First-principles data

silica (P6222), [0001] axis strained by -2.25%, remaining dimensions unchanged by PBE -> calculated VBM–CBM gap 5.66 eV; vs expt.: unstrained SiO2 (phase not stated): band gap 9.0 eV (indirect)
K6O7Si2 (P21/c), +4.5% (100) biaxial strain by r2SCAN -> a-axis length 6.409 Å, unit-cell edge length b 9.268 Å, lattice parameter c 11.37 Å, volumetric mass density 2.490 g/cm3, mean nearest-neighbour (NN) spacing 2.052 Å, min. O–1NN distance 1.635 Å
FeCoNiAl (P4mm) by LDA -> magnetization M 1.14 Bohr magnetons per atom
Au3NbSSe3 (R3m) by SevenNet-l3i5 (machine-learned potential) -> volume per atom 30.4 Å3/atom
zinc blende germanium carbide (F-43m), -2.25% (110) biaxial strain by PBEsol -> electron effective mass 0.32 m_0
LiLu4S8Sc (F-43m), at the lattice parameters of LiLu4AlS8 by optB88-vdW -> hole conductivity effective mass (directional harmonic mean) 0.669 m_0
Ge7S3Se4 (R3m), R3m configuration, 29% heteroatomic pairs by r2SCAN (remark: doubtful: it includes the strain energy of another functional's geometry) -> formation enthalpy -0.16 eV per atom
Bi4GeSe4SnTe4, nanosheet by HSE06@PBE (remark: doubtful: the step to a band edge, which was taken from another method's bands, may not hold here) -> electron affinity (EA) 4.61 eV
Cu2GaInO4 (P-3m1) by MACE-MPA-0 (machine-learned potential) (remark: without LO-TO splitting) -> ω_max(Γ) 658 cm^-1
FeLi2O3 (Cmc21) by PET-OMat-S (machine-learned potential) -> bulk modulus 65 GPa
BaCaO6Ti2 (P4mm) by WC -> calculated direct band gap 2.287 eV
Li3InF6 (Fm-3m) by GLLB-SC -> electron effective mass 0.85 m_0
Ge5N8Sn (Pm) by mBJ -> electron effective mass 0.28 m_0
silver selenide (I4/mmm) by SevenNet-0 (machine-learned potential) (remark: doubtful) -> Debye temperature Θ_D from the average sound velocity 82.74 K; vs expt.: Ag2Se (P212121): Debye temperature 141 K (298 K)
Al4As3Sb (Cm) by SevenNet-l3i5+D3(BJ) (machine-learned potential) -> lowest zone-centre optic mode frequency (negative when imaginary) 59.80 cm^-1
FeO (I-4m2), at 6 GPa by WC -> density of states within about 0.4 eV of the Fermi energy 0.903 states/eV per atom, max. atomic spin moment m_s 1.827 Bohr magnetons; vs expt.: FeO (Fm-3m): ordered moment 4.03 μB (for Fe, for the composition Fe₀.₉₉O, at 8 K, by neutron diffraction, on a powder)